| crystal | space group | case | method | remark | result | measured |
|---|---|---|---|---|---|---|
| barium trisulfide (BaS$_3$) | #12 | - | mBEEF | - | average volume per atom 25.6 A^3/atom | BaS3 (P21212): volume = 24.16 Å³/atom (diffraction) |
| ordered Sn$_{0.2}$Ge$_{0.8}$ | #160 | pressure: 1.5 GPa | PBEsol | - | average volume per atom 24.6 A^3/atom | - |
| ZnGa$_2$SnN$_4$ | #82 | - | r²SCAN | without LO-TO splitting | top zone-centre optical mode 666 cm-1 | - |
| Ti$_3$Te$_5$Se | #157 | - | MVS | - | density of states N(E) averaged over approximately E$_F$ ± 0.4 eV 0.424 states/eV per atom | - |
| FrLuSe$_2$ | #166 | - | r²SCAN+D3(BJ)-ATM | without LO-TO splitting | top zone-centre optical mode 172 cm-1 | - |
| Be$_3$ZnS$_2$Se$_2$ | #160 | - | HSE06 | - | calculated VBM–CBM gap 2.76 eV | - |
| Ba4AsBr4Cl | Immm, No. 71 | - | PBEsol | - | ε$_s$ 10.5 | - |
| Cd2SnPbPAs3 | P1 | - | HSE06 | - | Hill shear modulus 25.96 GPa; Young's modulus (Voigt–Reuss–Hill average) 67.09 GPa; ν (Hill average) 0.292; isotropic aggregate V$_P$ 3.871 km/s; speed of sound (shear waves, polycrystal) 2.098 km/s; Debye temperature from elastic constants 228.5 K | - |
| Sr$_2$AuSi | #38 | - | PBEsol | - | ν (Hill average) 0.292; isotropic aggregate V$_P$ 3.483 km/s; speed of sound (shear waves, polycrystal) 1.887 km/s; Debye temperature from elastic constants 205.6 K | - |
| LaAuOS | #67 | - | LDA | - | average volume per atom 18.3 A^3/atom | - |
| InSbS$_3$ | #12 | - | LDA | - | calculated VBM–CBM gap 0.98 eV | - |
| CdZn$_3$SeTe$_3$ | #38 | - | HSE06 | - | calculated VBM–CBM gap 1.77 eV | - |
| AlIn$_3$S$_2$Se$_4$ | #8 | - | PBEsol | - | lowest q = 0 optical phonon frequency ν$_{opt}$ (minus sign if imaginary) 36.69 cm-1; average high-frequency dielectric constant 5.418; n$_∞$ (orientational average) 2.328 | - |
| TiRu$_2$PtAl$_2$ | #65 | - | optB88-vdW | without LO-TO splitting | top zone-centre optical mode 341 cm-1 | - |
| MgSc$_2$Hf | #123 | - | vdW-DF3-opt2 | - | lowest q = 0 optical phonon frequency ν$_{opt}$ (minus sign if imaginary) 125.7 cm-1 | - |
| Ni$_2$Ga$_2$Al | #164 | ε$_{biax}$ = +1% in the (0001) plane | TPSS | - | density of states N(E) averaged over approximately E$_F$ ± 0.2 eV 0.283 states/eV per atom | - |
| tetragonal silicon disulfide | - | ε$_{biax}$ = -1.6% in the (100) plane | r²SCAN | - | strain energy 3.208 meV/atom; average in-plane stress (tensile positive) -1.397 GPa | - |
| TiPtAl$_5$ | #123 | - | PET-OMAD-S (machine-learned potential) | - | second-order elastic constant C$_{44}$ 54.13 GPa; ν (Hill average) 0.305; isotropic aggregate V$_P$ 5.747 km/s; speed of sound (shear waves, polycrystal) 3.046 km/s; Debye temperature from elastic constants 400.6 K | - |
| MgZr$_3$ | #221 | - | HISS+SOC | - | average volume per atom 22.6 A^3/atom | - |
| Ca$_2$Zn$_2$SeS$_3$ | #5 | - | r²SCAN | - | average volume per atom 23.1 A^3/atom | - |
| pyrite-type SnO2 | Pa-3 | - | HISS | - | calculated VBM–CBM gap 4.09 eV | SnO2 (phase not stated): band gap = 3.5 eV (approximate value, undoped n-type) |
| monoclinic Pd4InGaAl4 | C2/m | at a pressure of 6 GPa | optB88-vdW | - | density of states N(E) averaged over approximately E$_F$ ± 0.2 eV 0.246 states/eV per atom | - |
| Hf4PdHg | P4/mmm | - | PBEsol | - | lowest q = 0 optical phonon frequency ν$_{opt}$ (minus sign if imaginary) 58.51 cm-1 | - |
| ordered SnSb$_{1.5}$As$_{1.5}$ | #42 | - | PBEsol | - | average volume per atom 25.5 A^3/atom | - |